First-principles data

According to HSE06, AgAlS2 in P-4m2 has a computed E$_{g}$^dir of 2.73 eV. In the lab, AgAlS2 (I-42d) shows a band gap of 3.13 eV (single crystal, room-temperature gap).
According to HSE06, Sc$_{3}$InS$_{6}$ in R3 has a computed E$_{g}$^dir of 2.83 eV and a computed energy gap including spin-orbit interaction of 2.38 eV.
According to r²SCAN, Cu$_{5}$FeS$_{4}$ in R3m has a computed E$_{g}$^dir of 0.38 eV. Experimentally, Cu5FeS4 (Pbca) has a band gap of 1.0 eV.
At the HSE06 level, Lu$_{6}$Y$_{4}$Te$_{15}$ in R$\bar{3}$c shows a computed E$_{g}$^dir of 2.01 eV and a computed energy gap including spin-orbit interaction of 1.46 eV.
According to r²SCAN, BaMg(CO$_{3}$)$_{2}$ in R$\bar{3}$m has a computed E$_{g}$^dir of 4.84 eV.
According to r²SCAN, HfNb$_{4}$O$_{8}$ in Cmce has a computed E$_{g}$^dir of 0.97 eV.
At the HSE06 level, Ba2As7I in P213 shows a computed E$_{g}$^dir of 2.30 eV.
At the HSE06 level, CaFeO3 in P21/c shows a computed E$_{g}$^dir of 1.48 eV, a D$_{calc}$ of 4.51 g/cc and an energy relative to the most stable decomposition products of 73 meV/atom.
According to r²SCAN, Cd$_{3}$(SH)S$_{2}$Cl in C2/c has a computed E$_{g}$^dir of 2.17 eV and a computed energy gap including spin-orbit interaction of 2.16 eV.
According to HSE06, K$_{2}$BeS$_{2}$ in Ibam has a computed E$_{g}$^dir of 4.52 eV.
At the HSE06 level, K$_{2}$BeF$_{4}$ in Pnma shows a computed E$_{g}$^dir of 9.45 eV.
According to HSEsol, Ti$_{2}$GeO$_{6}$ in Ibam has a computed E$_{g}$^dir of 5.67 eV, a computed energy gap including spin-orbit interaction of 5.67 eV, a D$_{calc}$ of 2.52 g/cc and an energy relative to the most stable decomposition products of 124 meV/atom.
According to HSE06, ordered Sr$_{2}$Sn$_{0.5}$Si$_{0.5}$ in R$\bar{3}$m has a computed E$_{g}$^dir of 0.74 eV, a computed energy gap including spin-orbit interaction of 0.72 eV, a D$_{calc}$ of 3.45 g/cc and an energy relative to the most stable decomposition products of 23 meV/atom.
At the HSE06 level, Sr$_{12}$Ca$_{4}$BiAs$_{3}$Te$_{10}$ in Pm shows a computed E$_{g}$^dir of 0.73 eV and a computed energy gap including spin-orbit interaction of 0.49 eV.
According to HSE06, BiNb$_{3}$O$_{10}$ in P$\bar{1}$ has a computed E$_{g}$^dir of 2.84 eV.
According to HSE06, Cd$_{2}$HfO$_{4}$ in Pbam has a computed E$_{g}$^dir of 2.93 eV, a computed energy gap including spin-orbit interaction of 2.93 eV, a D$_{calc}$ of 8.50 g/cc and an energy relative to the most stable decomposition products of 33 meV/atom.
According to HSE06, Ca$_{2}$Mg$_{2}$ThGe$_{3}$O$_{12}$ in I$\bar{4}$2d has a computed E$_{g}$^dir of 4.97 eV.
According to HSE06, Sc$_{3}$InO$_{6}$ in Pcca has a computed E$_{g}$^dir of 4.92 eV, a D$_{calc}$ of 4.72 g/cc and an energy relative to the most stable decomposition products of 15 meV/atom.
According to HSE06, HgCdTe2 in R3m has a computed E$_{g}$^dir of 0.59 eV and a computed energy gap including spin-orbit interaction of 0.29 eV.
At the HSEsol level, MgSi$_{2}$O$_{5}$ in Ima2 shows a computed E$_{g}$^dir of 6.64 eV, a D$_{calc}$ of 2.80 g/cc and an energy relative to the most stable decomposition products of 47 meV/atom.
According to HSE06, ZrSn$_{3}$O$_{8}$ in Pmn2$_{1}$ has a computed E$_{g}$^dir of 3.15 eV.
According to HSE06, Li$_{2}$Mo$_{2}$O$_{7}$ in P$\bar{1}$ has a computed E$_{g}$^dir of 4.29 eV and a computed energy gap including spin-orbit interaction of 4.03 eV.
At the HSE06 level, Zn4Ga3Al5O16 in P1 shows a computed E$_{g}$^dir of 4.11 eV, a computed energy gap including spin-orbit interaction of 4.11 eV, a D$_{calc}$ of 5.23 g/cc and an energy relative to the most stable decomposition products of 27 meV/atom.
At the HSE06 level, Ag$_{3}$TaTe$_{4}$ in P$\bar{4}$3m shows a computed E$_{g}$^dir of 2.32 eV.